With r2SCAN meta-GGA, we obtain for trigonal Ac₇CoN₂ [P3̄m1] an E_f of -0.48 eV atom⁻¹.
With r2SCAN meta-GGA, we obtain for tetragonal Na₃Pb₅ [I4₁22] an E_f of -0.19 eV atom⁻¹.
With r2SCAN meta-GGA, we obtain for Be2(SO4)F2 [I-42d] an E_f of -2.48 eV atom⁻¹.
With r2SCAN meta-GGA, we obtain for A-type praseodymium(III) oxide [P3̄m1] an E_f of -3.58 eV atom⁻¹. Measurements on it find a formation enthalpy of -432.5 kcal/mol, or -3.751 eV/atom (hexagonal, 298 K).
Calculations on U3SnO [Pm-3m] with DFT (PBE) yield an E_f of -0.76 eV atom⁻¹.
Calculations on orthorhombic TbCoGa [Pnma] with DFT (PBE) yield an E_f of -0.46 eV atom⁻¹.
Calculations on scheelite-type lanthanum arsenate with DFT (PBE) yield an E_f of -2.35 eV atom⁻¹. Measurements on LaAsO4 (P21/c) find a formation enthalpy of -1556.9 kJ/mol (298 K).
Calculations on monoclinic Eu₂SiO₄ (europium orthosilicate) [P2₁] with DFT (PBE) yield an E_f of -2.88 eV atom⁻¹.
Calculations on tetragonal YGa₆ [P4/nbm] with r2SCAN meta-GGA yield an E_f of -0.34 eV atom⁻¹.
With r2SCAN meta-GGA, we obtain for tetragonal YCu₂As₂ [P4/nmm] an E_f of -0.58 eV atom⁻¹.
With r2SCAN meta-GGA, we obtain for hexagonal CaMg₂GaN₃ [P6₃/mmc] an E_f of -0.80 eV atom⁻¹.
Calculations on tetragonal K₂NiCoF₆ [P4/mmm] with DFT (PBE) yield an E_f of -2.20 eV atom⁻¹.
Calculations on tetragonal Sr₂ZnO₂Cl₂ [I4/mmm] with HSE06 hybrid DFT yield an E_f of -2.38 eV atom⁻¹.
Calculations on Cu2NiAlO4 [P2/m] with r2SCAN+U yield an E_f of -1.65 eV atom⁻¹.
With r2SCAN+rVV10, we obtain for tetragonal ThSiO₄ (thorium silicate) [I4₁/a] an E_f of -3.64 eV atom⁻¹. When ThSiO4 (I41/amd) is measured, the formation enthalpy is -2118 kJ/mol (by oxide melt solution calorimetry).
With r2SCAN meta-GGA, we obtain for orthorhombic TaMoB₂ [Amm2] an E_f of -0.71 eV atom⁻¹.